* rhombohedral bismuth telluride (Bi₂Te₃) (R3̄m, No. 166), biaxially strained by -1.2% in the (0001) plane: PBE+D3(BJ) lattice constant a 4.335 Å, lattice constant c 30.66 Å, density 7.994 g/cm³, mean distance to the nearest neighbour 3.094 Å, shortest distance from Te to its first shell of neighbours 3.059 Å, longest distance from Te to its first shell of neighbours 3.232 Å [lab value: unstrained Bi2Te3 (R-3m): a = 4.38, c = 30.57 Å; unstrained Bi2Te3 (tellurobismuthite, R-3m): density 7.74 g/cm³]
* trigonal AuCuSn₂ (P3̄1m, No. 162): MACE-MPA-0 (machine-learned potential) formation energy -0.10 eV per atom
* rhombohedral ordered In₀.₆Ga₀.₂Al₀.₂Sb (R3m, No. 160): MACE-MPA-0+D3(BJ) (machine-learned potential) (remark: without LO-TO splitting) highest zone-center phonon frequency 300 cm⁻¹
* Ta2VMn (P2/m): PBE lowest optical phonon at the zone centre (negative if imaginary) 111.6 cm⁻¹
* löllingite-type ruthenium diarsenide: HSE06@PBE calculated band gap 0.94 eV [lab value: optical gap 0.8 eV (300 K, direct, approximate)]
* tetragonal FePt₃ (P4/mmm, No. 123), at 1.5 GPa: PBEsol density of states within about 0.4 eV of the Fermi level 0.896 states/eV per atom, largest spin moment on one atom 3.299 μB [lab value: FePt3 (Pm-3m) at ambient pressure: ordered moment 3.3 μB (for Fe, neutron diffraction)]
* monoclinic ordered Sn₀.₃₇₅Ge₀.₆₂₅ (Pm, No. 6), biaxially strained by +0.5% in the (001) plane: r2SCAN volume 27.7 Å³ per atom
* orthorhombic boron phosphate (BPO₄) (I222, No. 23), ε = +3% along [100], all other strain components zero: LDA (remark: doubtful) hole mass (harmonic mean over directions) 3.443 m_e
* Mo3VSe4Te4 (Cm), -0.5% uniaxial strain along [100]: vdW-DF-C09 density of states within about 0.4 eV of the Fermi level 0.439 states/eV per atom
* monoclinic ordered NaBiS₁.₅Te₀.₅ (Cm, No. 8), uniaxial strain ε = +1.6% along [100]: PBE volume 26.9 Å³ per atom
* orthorhombic ZrVSi₂ (Pmn2₁, No. 31): AM05 density of states within about 0.2 eV of the Fermi level 0.658 states/eV per atom
* KCuI3 (P63/mmc): PW91 (remark: doubtful: it includes the strain energy of another functional's geometry) formation energy -0.70 eV per atom
* monoclinic Zn₄SbB₃O₁₀ (Cm, No. 8), uniaxial strain ε = +3% along [100]: HSE06@PBE calculated band gap 3.42 eV
* Sr2ZrNbO6 (P4/mmm): AM05 formation energy -3.16 eV per atom
* trigonal Ba₂TiVS₆ (P3̄m1, No. 164), (0001) plane strained biaxially by +2.25%, remaining dimensions unchanged: PBEsol (remark: doubtful) density of states within about 0.2 eV of the Fermi level 0.353 states/eV per atom, energy relative to the unstrained cell 7.384 meV/atom
* trigonal HfV₂O₆ (P3̄m1, No. 164): PBEsol net magnetic moment 0.22 μB per atom
* trigonal ordered GaTe₀.₂₅Se₀.₇₅ (P3m1, No. 156), uniaxial strain ε = -2.4% along [112̄0]: PBE0@PBE calculated band gap 1.82 eV
* tetragonal Ca₂Mn₂N (P4/mmm, No. 123), biaxially strained by +1% in the (001) plane: r²SCAN+rVV10 net magnetic moment 0.00 μB per atom
* ordered PbS₀.₅Se₀.₅, atomically thin sheet, uniaxial strain of +4% parallel to the shortest primitive vector, no Poisson relaxation: LDA (remark: doubtful) electron affinity 3.73 eV
* monoclinic ordered Hf₀.₂₅Zr₀.₂₅Ti₀.₅Si (Pm, No. 6), biaxially strained by +2% in the (010) plane: SevenNet-l3i5 (machine-learned potential) volume 16.6 Å³ per atom
* trigonal ordered Sc₀.₅Al₀.₅N (P3m1, No. 156), fixed AlGaN₂ cell: PBE0 calculated smallest direct gap 5.071 eV
* purple gold (AuAl₂): PBEsol density of states within about 0.2 eV of the Fermi level 0.303 states/eV per atom, mean Fermi velocity 10.88 10⁵ m/s, shear modulus (Hill average) 42.00 GPa, Young's modulus (Hill average) 112.4 GPa, elastic constant C11 154.9 GPa, elastic constant C12 95.95 GPa
* orthorhombic Ag₃Cu₄Al₅ (Cmm2, No. 35), at 10 GPa: PBE calculated band gap 0.00 eV
* half-Heusler lithium zinc phosphide, uniaxial strain ε = +0.75% along [110]: SCAN calculated smallest direct gap 2.076 eV
* trigonal FeCoPd (P3m1, No. 156): SevenNet-0 (machine-learned potential) (remark: doubtful: it relaxed to a cell whose proportions differ from the given one's by over 8%) formation energy 0.08 eV per atom
* Ga4Al2NAs5 (P3m1): MACE-MPA-0 (machine-learned potential) elastic constant C44 27.15 GPa, Poisson's ratio (Hill average) 0.335, Vickers hardness (empirical estimate) 4.136 GPa, longitudinal speed of sound in a polycrystal 4.887 km/s, transverse speed of sound in a polycrystal 2.434 km/s, elastic Debye temperature 292.0 K
* AlGaNP (Pm), +1.5% shear strain between [001] and [100]: PBE mean distance to the nearest neighbour 2.060 Å, shortest distance from Ga to its first shell of neighbours 1.991 Å, longest distance from Ga to its first shell of neighbours 2.365 Å
* rhombohedral Sc₄YN₅ (R3̄m, No. 166): r2SCAN (remark: without LO-TO splitting) highest zone-center phonon frequency 647 cm⁻¹
* trigonal ordered Na₀.₅Li₀.₅Se (P3̄m1, No. 164): PBEsol volume 21.9 Å³ per atom
* orthorhombic ordered GaP₀.₅As₀.₅ (Ima2, No. 46): GFN1-xTB (tight binding) volume 23.2 Å³ per atom
* cubic ordered Si₀.₆₂₅Ge₀.₃₇₅ (P4̄3m, No. 215), ε = -2.25% along [110], all other strain components zero: r2SCAN energy relative to the unstrained cell 6.266 meV/atom, uniaxial stress, positive in tension -4.312 GPa
* monoclinic HgZn₅Te₆ (Pm, No. 6): Stillinger-Weber (force field) shear modulus (Hill average) 19.76 GPa, Young's modulus (Hill average) 52.60 GPa, Poisson's ratio (Hill average) 0.331, longitudinal speed of sound in a polycrystal 3.575 km/s, transverse speed of sound in a polycrystal 1.796 km/s, elastic Debye temperature 194.7 K